Crystal & Space group & Case & Method & Remark & Result & expt. \\
\hline
Bi2 Ge1 Se1 Te3 & R3m & (112̄0)-plane biaxial strain: +2.4% & r2SCAN+rVV10 & - & theoretical band gap 0.19 eV & - \\
Si2 W1 & Fddd & - & TM & - & volume per atom 13.3 A^3/atom & Si2 W1 (I4/mmm): volume = 13.48 Å³/atom (diffraction) \\
FrRbAg2Te2 & P-3m1 & - & DFT-r2SCAN & - & effective mass of electrons 0.10 mₑ & - \\
rock-salt ZnO & Fm3̄m & [110]–[001] shear strain: +5.4% & HSE03 & - & theoretical band gap 2.33 eV & unstrained ZnO (phase not stated): band gap = 3.2 eV (probably optical gap) \\
As2 Cu2 Nb1 & P3̄m1 & - & SG4 & - & N(E) within ~0.2 eV of E_F 0.632 states/eV per atom & - \\
As2 Ge2 Nb1 Zr1 & P4mm & - & DFT-PBEsol & - & volume per atom 17.5 A^3/atom & - \\
Ba4As2HBr & R-3m & +3% biaxial strain in the (0001) plane & r2SCAN+D4 & - & volume per atom 35.4 A^3/atom & - \\
Cu5 W1 & R32 & - & SevenNet-0 (machine-learned potential) & - & G_VRH 22.64 GPa; isotropic Young's modulus in the Voigt–Reuss–Hill (VRH) scheme 64.89 GPa; C11 209.8 GPa; C12 182.8 GPa; C13 109.3 GPa; C33 236.7 GPa & - \\
BaMgTe2 & R-3m & - & DFT-HSE06 & - & theoretical band gap 2.09 eV & - \\
K2 O1 Rb4 Te2 & I4/mmm & - & DFT-HSE06 & - & theoretical band gap 2.13 eV & - \\
Si3 W2 Zn1 & P4mm & - & SCAN & - & formation energy from the elements 0.01 eV atom⁻¹ & - \\
Au2 Li2 O4 Pb1 Sn1 & C2 & - & DFT-PBEsol & - & theoretical band gap 0.55 eV & - \\
Co1 Ru1 Ta1 & P6₃/mmc & ε_[0001] = +1.5%, uniaxial & MACE-MPA-0 (machine-learned potential) & without LO-TO splitting & top zone-centre optical mode 234 cm^-1 & - \\
Sn2GeSi5 & P-42m & - & DFT-PBEsol & without LO-TO splitting & top zone-centre optical mode 435 cm^-1 & - \\
Cd1 Zn2 Zr1 & P4/mmm & - & SOGGA & - & volume per atom 17.3 A^3/atom & - \\
Au1 Nd2 Si2 Zn1 & P6̄m2 & under an applied pressure of 4 GPa & PBEsol+U & - & magnetization M 1.14 μ_B/atom & - \\
Cd1 Pb3 S1 Te3 & Pmmm & - & SevenNet-l3i5 (machine-learned potential) & - & elastic Debye temperature θ_D 173.0 K & - \\
Al3 Ru1 & Cmcm & - & DFT-r2SCAN & - & electron-phonon mass enhancement parameter λ 0.444; conduction-electron mean free path at room temperature 6.812 nm & - \\
Co1 Si1 Ta4 & I422 & - & PET-OMat-S (machine-learned potential) & - & incompressibility 208 GPa & - \\
ordered TiS₁.₂₅Te₀.₇₅ & P3m1 & - & r2SCAN+D3(BJ) & - & lowest optical phonon frequency at Γ (imaginary shown as negative) 16.21 cm^-1 & - \\
S5 Se1 Sn3 & P31m & - & r2SCAN+D3(BJ) & - & formation energy from the elements -0.57 eV atom⁻¹ & - \\
F6 Li1 Ta1 & C2/m & - & DFT-PBEsol & - & static k value 6.1 & - \\
Cu1 O4 Sr2 Zn1 & P4/mmm & (001)-plane biaxial strain: -1% & DFT-r2SCAN & - & N(E) within ~0.2 eV of E_F 0.088 states/eV per atom; total energy per atom referenced to zero strain 2.189 meV/atom; direction-averaged in-plane stress σ_ip (positive for tension) -2.264 GPa & - \\
Ce1 Ga6 Ir2 La1 & Amm2 & (001)-plane biaxial strain: -1% & DFT-r2SCAN & - & unit-cell edge length a 6.010 angstrom; b-axis lattice constant 6.013 angstrom; c-axis lattice parameter 10.66 angstrom; D_calc 9.322 g/cm3; mean nearest-neighbour (NN) spacing 2.596 angstrom; shortest La nearest-neighbour distance 3.167 angstrom & - \\